Calculated properties

- MoAlB MAB phase: r2SCAN+D3(BJ) density of states N(E) averaged over approximately E_F ± 0.4 eV 0.200 states/eV per atom
- Hg-Ag compound HgAg3 (No. 221), (111) surface plane, 9.4 Å slab: DFT (LDA) average nearest-neighbor distance ⟨d_NN⟩ 2.857 Å, film thickness (nucleus to nucleus) 7.364 Å, minimum atomic pair distance r_min 2.850 Å
- Ca1 Ge1 Si1 (No. 8), Ga_Si, site fraction 1/12: DFT-r2SCAN (remark: doubtful: it includes the strain energy of another functional's geometry) ΔE_sub -0.20 eV
- SnGe4Se2Te3 (Cm): DFT-PBEsol unit-cell edge length a 7.292 Å, lattice parameter b 4.119 Å, lattice parameter c 16.96 Å, theoretical density 6.247 g cm⁻³, average nearest-neighbor distance ⟨d_NN⟩ 2.755 Å, lattice angle β of the conventional cell 97.52 °
- PbSb2O6-type calcium metaantimonate(11-20) surface, 7.9 Å slab: PBE+D3 E_vac − E_CBM 5.41 eV
- boron nitride(110) surface (No. 216), 16.6 Å slab: PBE0@PBE calculated energy gap 4.70 eV; vs experiment: bulk BN (cubic, F-43m): band gap 6.4 eV
- HfTiO4 (I41md), (110) surface, 4.7 Å film: HSEsol calculated E_g (direct) 5.503 eV
- C1 Mo1 N1 Ti1 (No. 156): DFT (LDA) density of states N(E) averaged over approximately E_F ± 0.4 eV 0.500 states/eV per atom
- titanium monosilicide, (010)-oriented film, thickness ≈ 10 Å, Mo substituted for the outermost Ti: DFT (LDA) average nearest-neighbor distance ⟨d_NN⟩ 2.601 Å, thickness d from the bottommost to the topmost atom 8.228 Å, nearest-neighbor distance between a substituted site and the rest of the film 2.601 Å
- Ti2FeCoO6 (titanium iron cobalt oxide) (No. 146): DFT-PBE (remark: doubtful) mixing energy relative to TiFeO3 and TiCoO3 in the R-3 structure -17.55 meV per atom
- rock salt zirconium nitride (No. 225), V_N (q = 0), simulation box of 32 atoms: DFT-PBEsol density of states N(E) averaged over approximately E_F ± 0.4 eV 0.349 states/eV per atom
- zircon lutetium orthovanadate(110) surface, 10.0 Å slab: BLYP E_vac − E_CBM 4.52 eV
- MgCdSSe (R3m), (11-20) surface, 8.3 Å film: LAK ionisation energy 6.57 eV
- orthorhombic germanium selenide: DFT (LDA) cell volume per atom 21.4 Å³/atom; vs experiment: volume 22.91 Å³/atom (diffraction)
- TaNbO5 (tantalum niobium oxide) (No. 25), Cu_i (q = 0), simulation box of 28 atoms: DFT-PBE calculated max. energy gap near E_F 0.567 eV, calculated ε(lowest unoccupied) − ε(highest occupied) 0.000 eV
- ordered KBr0.5Cl0.5 (No. 123): DFT-PBEsol ω_max(Γ) of the simulation cell 141.5 cm⁻¹, mixing energy relative to KCl and KBr in the Fm-3m structure 9.307 meV per atom
- CoNiSi4 (cobalt nickel silicide) (No. 123), V_Si (q = 0), 24 atoms per supercell, pure elements as reference: DFT-PBEsol energy of formation 2.44 eV
- zircon-type scandium phosphate(110) surface (No. 141), 7.0 Å slab: SevenNet-l3i5 (machine-learned potential) specific surface energy 0.79 J m⁻²
- As1 Ga4 In2 Sb5 (No. 6): DFT-r2SCAN unit-cell edge length a 7.588 Å, lattice parameter b 4.387 Å, lattice parameter c 10.78 Å
- N2 O1 Si1 Ti1(010) surface (No. 9), 11.6 Å slab: DFT-PBEsol ionisation energy 5.22 eV
- ordered PbS0.5Se0.5(100) surface (No. 31), 8.6 Å slab: PET-OMAD-S (machine-learned potential) (remark: doubtful) specific surface energy 0.33 J m⁻²
- ordered CdSe0.25S0.75 (No. 215): DFT-r2SCAN formation enthalpy -0.78 eV atom⁻¹
- Tl3NbSe4 (thallium niobium selenide) (No. 217), Ti_Nb, site fraction 1/4: DFT-PBE ΔE_sub 0.41 eV
- Mo1 Nb1 S5 Se3 Sn2 (No. 8): r2SCAN+rVV10 (remark: doubtful: the average over energy may be far from the value at the Fermi level itself, and can even change the other way) density of states N(E) averaged over approximately E_F ± 0.4 eV 0.387 states/eV per atom
- Lu-Pd-In compound Lu2Pd2In (No. 127), (100) surface plane, 11.3 Å slab: LDA (VWN) (remark: doubtful) density of states N(E) averaged over approximately E_F ± 0.2 eV 0.552 states/eV per atom
- Zn2SSe (P3m1), neutral Zn vacancy (next to 3 S and 1 Se), under +3% of biaxial strain in the (0001) plane, 36-atom cell, from the pure elements: DFT-PBEsol energy of formation 3.61 eV
- Mg2Sn3O8 (magnesium tin oxide) (No. 186), Li_Mg (6-fold site), site fraction 1/4: DFT-r2SCAN total spin moment m_s of the cell 0.997 Bohr magnetons, largest local spin magnetic moment μ_spin 0.104 Bohr magnetons
- ZrNbO4 (zirconium niobium oxide) (No. 115), V_O (q = 0) (next to 2 Nb), 24 atoms per supercell, pure elements as reference: DFT-PBE energy of formation 4.36 eV
- BaAuAs (barium gold arsenide) (No. 194), Y_Ba, site fraction 1/8: DFT-PBEsol unit-cell edge length a 4.517 Å, lattice parameter c 8.834 Å, average distance from the impurity site to the 12 nearest atoms 3.320 Å, atomic volume change ΔΩ/Ω_0 -3.123 %
- HfSnO4 (Cmmm), (010) surface, 13.6 Å film: DFT-PBE calculated energy gap 1.66 eV
- ordered Cd0.5Zn0.5S0.5Se0.5 (No. 156), V_Cd (q = 0) (next to 3 S and 1 Se), simulation box of 32 atoms: DFT-PBEsol (remark: doubtful) total spin moment m_s of the cell 0.207 Bohr magnetons, largest local spin magnetic moment μ_spin 0.048 Bohr magnetons
- gamma titanium aluminide(110) surface, 14.0 Å slab: DFT-PBE E_vac − E_F 4.05 eV